Task: estimate the GGA-PBEsol result for orthorhombic CdHg₂ZnS₄ (cadmium mercury zinc sulfide) (Amm2, no. 38) (+3% isotropic strain within the (100) plane).
Answer: lattice constant a 3.932 Å, lattice constant b 8.373 Å, lattice constant c 11.84 Å, density 6.025 g/cm³, mean distance to the nearest neighbour 2.459 Å and shortest distance from S to its first shell of neighbours 2.387 Å

Q: What does GGA-PBE give for rhombohedral Al₂PAs (R3m, no. 160) (+2.4% isotropic strain within the (0001) plane)?
A: The lattice constant a is 4.067 Å, the lattice constant c is 19.24 Å, the density is 2.889 g/cm³, the mean distance to the nearest neighbour is 2.428 Å, the shortest distance from As to its first shell of neighbours is 2.481 Å and the longest distance from As to its first shell of neighbours is 2.489 Å.

Task: estimate the r²SCAN result for Sn2SiGe3 (P3m1).
Answer: lattice constant a 4.185 Å, lattice constant c 20.75 Å, density 5.101 g/cm³ and mean distance to the nearest neighbour 2.540 Å

Task: estimate the GGA-PBEsol result for orthorhombic PdNiSi₂ (palladium nickel silicide) (Pmc2₁, no. 26) (+1% uniaxial strain parallel to [001]).
Answer: lattice constant a 3.355 Å, lattice constant b 5.837 Å, lattice constant c 5.400 Å, density 6.950 g/cm³, mean distance to the nearest neighbour 2.328 Å and shortest distance from Pd to its first shell of neighbours 2.399 Å

Q: What does r²SCAN give for tetragonal InGa₃Sb₄ (indium gallium antimonide) (P4̄m2, no. 115) (Pmm2 atomic arrangement)?
A: The lattice constant a is 4.408 Å, the lattice constant c is 12.51 Å, the density is 5.540 g/cm³ and the mean distance to the nearest neighbour is 2.686 Å.

Task: estimate the GGA-PBE result for hexagonal TiMoN₂ (titanium molybdenum nitride) (P6̄m2, no. 187) (-0.8% isotropic strain within the (0001) plane).
Answer: lattice constant a 2.843 Å, lattice constant c 5.594 Å, density 7.284 g/cm³, mean distance to the nearest neighbour 2.147 Å, shortest distance from Mo to its first shell of neighbours 2.136 Å and longest distance from Mo to its first shell of neighbours 2.136 Å

Task: estimate the GGA-PBEsol result for hcp La (P63/mmc).
Answer: lattice constant a 3.666 Å, lattice constant c 5.933 Å, density 6.679 g/cm³, mean distance to the nearest neighbour 3.644 Å, shortest distance from La to its first shell of neighbours 3.644 Å and longest distance from La to its first shell of neighbours 3.666 Å
Experimentally, La (hexagonal, P63/mmc) has a density of 6.15 g/cm³.

Q: What does GGA-PBEsol give for hexagonal TaGe₂ (tantalum germanide) (P6₂22, no. 180) (-1.5% uniaxial strain parallel to [0001])?
A: The lattice constant a is 4.958 Å, the lattice constant c is 6.637 Å, the density is 11.50 g/cm³, the mean distance to the nearest neighbour is 2.629 Å, the shortest distance from Ta to its first shell of neighbours is 2.642 Å and the longest distance from Ta to its first shell of neighbours is 2.886 Å.
Experiment gives unstrained TaGe2 (CrSi2 type, P6222) a = 4.958, c = 6.751 Å and a density of 11.28 g/cm³ (pycnometric).

Task: estimate the GGA-PBEsol result for trigonal intermetallic Au₃CdPb (P3m1, no. 156).
Answer: lattice constant a 4.604 Å, lattice constant c 5.857 Å, density 14.06 g/cm³, mean distance to the nearest neighbour 2.817 Å, shortest distance from Pb to its first shell of neighbours 2.854 Å and longest distance from Pb to its first shell of neighbours 3.440 Å

Q: What does GGA-PBE give for orthorhombic intermetallic TmFeBi₃ (Pbcm, no. 57)?
A: The lattice constant a is 12.63 Å, the lattice constant b is 6.468 Å and the lattice constant c is 6.266 Å.

Task: estimate the r²SCAN+D3(BJ) result for demicheleite-(I) (BiSI) (Pnma, no. 62).
Answer: lattice constant a 8.601 Å, lattice constant b 4.173 Å, lattice constant c 10.39 Å, density 6.551 g/cm³, mean distance to the nearest neighbour 2.799 Å and shortest distance from S to its first shell of neighbours 2.594 Å
Experimentally, BiSI (Pnma) has a = 8.46, b = 4.14, c = 10.15 Å (diffraction, on the paper's own axes) and a density of 6.6 g/cm³ (paraelectric phase I).

Task: estimate the r²SCAN result for PdTe2 (P-3m1) (at 6 GPa).
Answer: lattice constant a 3.998 Å, lattice constant c 4.985 Å, density 8.704 g/cm³, mean distance to the nearest neighbour 2.685 Å, shortest distance from Te to its first shell of neighbours 2.685 Å and longest distance from Te to its first shell of neighbours 2.685 Å
When PdTe2 (CdI2 type, P-3m1) at ambient pressure is measured, a = 4.04 Å and the density is 8.29 g/cm³ (polycrystal).